Calculated properties

Formula; Space group; System; Method; Remark; Result; experimental value
cobalt nickel titanium oxide CoNiTi2O6; R3; -; DFT-PBEsol; -; "lattice parameter along the a axis 5.017 Å; length of lattice vector c 13.66 Å; mass density 5.178 g/cc; ⟨d_NN⟩ 1.908 Å; mean separation ⟨d⟩ between titanium and its 6 closest neighbors 1.984 Å"; -
pyrite-type platinum diantimonide; -; -; DFT-PBEsol; -; heat of formation -0.50 eV atom⁻¹; formation enthalpy -161 kJ/mol, or -0.556 eV per atom (at 298 K, by direct synthesis calorimetry)
AgCu2Sn; Cmcm; neutral Ag-on-Cu antisite, 32-atom cell; DFT-PBEsol; -; density of states within about 0.4 eV of the Fermi energy 0.281 states/eV per atom; -
α′-CoFe; -; -; DFT-PBE; doubtful; "density of states within about 0.4 eV of the Fermi energy 0.687 states/eV per atom; spin polarization ratio near the Fermi energy -56.70 %"; -
GeBrI; P3m1; free-standing 2D crystal, 2 layers; DFT (r2SCAN); doubtful; ionization energy 5.76 eV; -
yttrium rhenium aluminum antimonide Y2Re2AlSb; Amm2; (010) surface plane, 4.2 Å film; DFT (r2SCAN); -; specific surface energy 1.57 J m⁻²; -
PtTl2 intermetallic; I4/mcm; Tl_i× defect, 24-atom cell, Tl-rich; PET-OMat-S (machine-learned potential); -; formation enthalpy 1.90 eV; -
W (wolfram); -; -; DFT-PBEsol; -; "Poisson's ratio (Hill) 0.307; isotropic aggregate V_P 5.147 km/s; polycrystalline transverse sound velocity 2.716 km/s; elastic-constant Debye temperature T_D 361.3 K"; Poisson's ratio 0.28 (bcc), longitudinal speed of sound 5200 m/s (typical value), transverse speed of sound 2.89 km/s (ultrasonic), Debye temperature 310 K (3-layer polytype, calorimetric, fitted where Cm = half of 3R)